As measured, LuAl2 (Fd-3m) has a = 7.744 Å (powder XRD). With AM05, we obtain for cubic Laves phase LuAl2 (Fd-3m) an a-axis lattice constant of 7.681 Å.
In experiments on S3 Ta1 Tl1 (Pnma), a = 9.228, b = 3.503, c = 14.209 Å (diffraction, on the paper's own axes). Calculations on S3 Ta1 Tl1 (Pnma) with r2SCAN+D3 yield an a-axis lattice constant of 9.207 Å, a unit-cell parameter b of 3.502 Å and a c lattice constant of 14.272 Å.